Q: What does DFT-PBEsol give for the (110) face of sinoite (disilicon dinitride oxide) (14.1 Å slab)?
A: The surface energy is 1.93 J/m².

Task: estimate the PET-MAD-S 1.6 (machine-learned potential) result for Sr2NF (R-3m) (remark: without LO-TO splitting).
Answer: highest zone-center phonon frequency 428 cm⁻¹

Task: estimate the DFT-PBEsol result for YRe2SiB (Cmcm, orthorhombic).
Answer: volume 15.8 Å³ per atom

Q: What does DFT (LDA) give for a (11-20)-oriented ordered Cd0.5Hg0.5Te surface (P3m1, trigonal) (9.2 Å slab)?
A: The computed smallest direct gap is 1.022 eV.

Q: What does MACE-MPA-0+D3(BJ) (machine-learned potential) give for O substituting for N (site 4 of 6) in In4GaAlN6 (P3m1) (1 in 18)?
A: The substitution energy is -2.73 eV.

Q: What does DFT-HSE06 give for a (001)-oriented trirutile cobalt tantalate surface (18.0 Å slab)?
A: The computed band gap is 3.74 eV.
When bulk CoTa2O6 (trirutile, P42/mnm) is measured, the band gap is 3.22 eV (powder, UV-Vis diffuse reflectance).

Task: estimate the GFN1-xTB (tight binding) result for a neutral Si vacancy (site 3 of 8) in GeSi8C3 (P3m1, trigonal) (36-atom simulation cell).
Answer: density of states within about 0.4 eV of the Fermi level 0.158 states/eV per atom

Q: What does DFT-PBEsol give for a (110)-oriented HfTiNbN3 surface (I4mm, tetragonal) (8.7 Å slab)?
A: The work function is 2.75 eV.

Task: estimate the PBE+D3(BJ) result for As replacing Bi (site 1 of 2) in Bi2Sb2SeTe5 (Cm, monoclinic) (sublattice concentration 1/6).
Answer: substitution energy 0.61 eV

Task: estimate the PET-OMAD-S (machine-learned potential) result for ordered Pt2Ge0.5Si0.5 (C2/m, monoclinic).
Answer: volume 15.8 Å³ per atom

Task: estimate the DFT-r2SCAN result for Bi replacing Ge (next to 2 Ge, 2 Ni and 4 Pd) in PdNiGeSi (Pm, monoclinic) (sublattice concentration 1/8).
Answer: density of states within about 0.4 eV of the Fermi level 0.305 states/eV per atom

Task: estimate the DFT (LDA) result for In substituting for Sn in SnGe (F-43m) (12.5% In).
Answer: lattice constant a 6.052 Å, mean distance from the doped site to its 4 nearest neighbours 2.585 Å and change in volume per atom -0.286 %